DFT results

Task: estimate the a test of r2SCAN+U's magnetic order (no splitting calculated) result for Na₂GeVO₅ in P4/nmm, tetragonal.
Answer: average altermagnetic spin splitting (HSE06) 0.000 eV

Task: estimate the hybrid DFT (HSE06) result for Li5CuSe3 in Imm2.
Answer: magnetic moment 0.00 Bohr magnetons per atom

Task: estimate the r2SCANh result for Ruddlesden-Popper Ba₂ZrO₄.
Answer: calculated minimum direct energy gap 4.64 eV, density ρ 6.05 g/cm3 and E_hull (compound itself excluded from the hull) -9 meV/atom

Q: What does G0W0 with the Bethe-Salpeter equation (from r2SCAN) give for double perovskite Ba₂YSbO₆?
A: The calculated optical energy gap from BSE on top of G0W0 is 5.82 eV, the energy of the lowest-lying direct excitonic state at the G₀W₀+BSE level is 5.82 eV and the calculated exciton binding energy included in the optical gap is 0.51 eV.

Task: estimate the DFT (r2SCAN) result for K₂P₄S₁₁ in P1, triclinic.
Answer: ε_elec from r2SCAN 4.97

Q: What does DFT (r2SCAN) give for Ca2CuO3 in Cmcm?
A: The mean atomic volume is 13.0 A^3/atom.
In experiments on Ca2CuO3 (Immm), the volume is 12.56 Å³/atom (diffraction).

Q: What does r2SCAN+rVV10 give for KBa₂GdTe₄ in Fmm2, orthorhombic?
A: The calculated minimum direct energy gap is 1.80 eV.

Task: estimate the r2SCAN+rVV10 result for RbWMoBr₇ in P1, triclinic.
Answer: formation energy from the elements -0.91 eV atom⁻¹

Q: What does DFT (r2SCAN) give for ThMnPdSi2 in P42/mmc?
A: The density ρ is 8.43 g/cm3, the atomisation energy per atom is 5.32 eV atom⁻¹ and the density of states at the Fermi energy is 0.451 per eV per atom.

Q: What does DFT (r2SCAN) give for LiCoPdF₆ in P-31c, trigonal?
A: The density ρ is 4.82 g/cm3, the E_hull (compound itself excluded from the hull) is -17 meV/atom and the atomisation energy per atom is 3.92 eV atom⁻¹.

Task: estimate the DFT (r2SCAN) result for SrAgF₄ in I4/mcm, tetragonal.
Answer: mean atomic volume 15.4 A^3/atom

Q: What does r2SCAN+U give for Fe₂V₄O₁₃ in P-1, triclinic?
A: The formation energy from the elements is -2.13 eV atom⁻¹.

Task: estimate the DFT (r2SCAN) result for EuCo₂P₂ in I4/mmm, tetragonal.
Answer: mean atomic volume 15.5 A^3/atom

Task: estimate the r2SCANh result for PbSnO3 in R3m.
Answer: calculated minimum direct energy gap 4.04 eV, density ρ 9.07 g/cm3 and E_hull (compound itself excluded from the hull) 73 meV/atom
Experiment gives PbSnO3 (phase not stated) a density of 8.1 g/cm³. Experiment gives PbSnO3 (Fd-3m) a band gap of 2.8 eV (powder, UV-vis diffuse reflectance).

Task: estimate the hybrid DFT (HSE06) result for Be11SiB2C4 in P3m1.
Answer: calculated minimum direct energy gap 2.91 eV

Q: What does DFT (r2SCAN) give for CsCu₄Se₃ in P4/mmm, tetragonal?
A: The magnetic moment is 0.00 Bohr magnetons per atom.

Task: estimate the hybrid DFT (HSE06) result for ceria (CeO₂) in Fm-3m, cubic.
Answer: calculated minimum direct energy gap 3.67 eV
Experiment gives CeO2 (Fm-3m) a smallest direct gap of 3.27 eV (cubic fluorite, powder, UV-vis absorption).

Q: What does r2SCAN+D4 give for YAcSeS₂ in Pnma, orthorhombic?
A: The mean atomic volume is 25.4 A^3/atom.

Q: What does DFT (r2SCAN) give for BaCu₂Sn₂ in C2/m, monoclinic?
A: The mean atomic volume is 24.5 A^3/atom.

Q: What does DFT (r2SCAN) give for CsPb₃O₆ in Cm, monoclinic?
A: The calculated bandgap is 0.00 eV.

Q: What does DFT (r2SCAN) give for Ni9Bi in I4/mmm (remark: the magnetic order is undecided)?
A: The largest site-resolved magnetic moment is 0.86 μB, the magnetic polarization J is 0.54 T, the abs((N_↑ − N_↓)/(N_↑ + N_↓)) at E_F is 65 % and the energy gain of the FM state over the most stable alternative spin configuration is 0.0 meV per magnetic atom.

Q: What does DFT (r2SCAN) give for TiNb₂Ge₂ in P4/mbm, tetragonal (spin polarisation off)?
A: The shear elastic modulus is 108 GPa and the E is 270 GPa.

Q: What does DFT (PBE) give for HfB in Cmcm, orthorhombic?
A: The shear elastic modulus is 161.3 GPa and the E is 380 GPa.

Q: What does DFT (r2SCAN) give for Y₃CdN in Pm-3m, cubic?
A: The magnetic moment is 0.00 Bohr magnetons per atom.

Q: What does r2SCAN+U give for LiBe₂MoO₄ in P2/c, monoclinic?
A: The magnetic moment is 0.00 Bohr magnetons per atom.

Q: What does DFT (r2SCAN) give for NaHS in P2₁3, cubic?
A: The magnetic moment is 0.00 Bohr magnetons per atom.

Q: What does hybrid DFT (HSE06) give for CuTaS₂ in Pnma, orthorhombic?
A: The calculated minimum direct energy gap is 1.20 eV and the calculated band gap with SOC is 0.19 eV.

Q: What does DFT (PBE) give for CeCo5P3 in Cmcm?
A: The mean atomic volume is 12.9 A^3/atom.

Task: estimate the DFT (r2SCAN) result for Zr3Ni2S2 in I4/mmm.
Answer: density ρ 6.47 g/cm3, atomisation energy per atom 5.60 eV atom⁻¹ and density of states at the Fermi energy 0.579 per eV per atom

Q: What does r2SCAN+U give for Sr₂FeSiO₆ in Fm-3m, cubic?
A: The formation energy from the elements is -2.66 eV atom⁻¹.

Task: estimate the DFT (r2SCAN) result for LuBO₃ in P2₁/c, monoclinic.
Answer: magnetic moment 0.00 Bohr magnetons per atom

Task: estimate the DFT (PBE) result for SrAlSiN₃ in Cc, monoclinic.
Answer: density ρ 4.09 g/cm3, E_hull (compound itself excluded from the hull) 6 meV/atom and atomisation energy per atom 5.46 eV atom⁻¹
Measurements on SrAlSiN3 (orthorhombic, Cmc21) find a density of 4.145 g/cm³ (calculated from X-ray cell).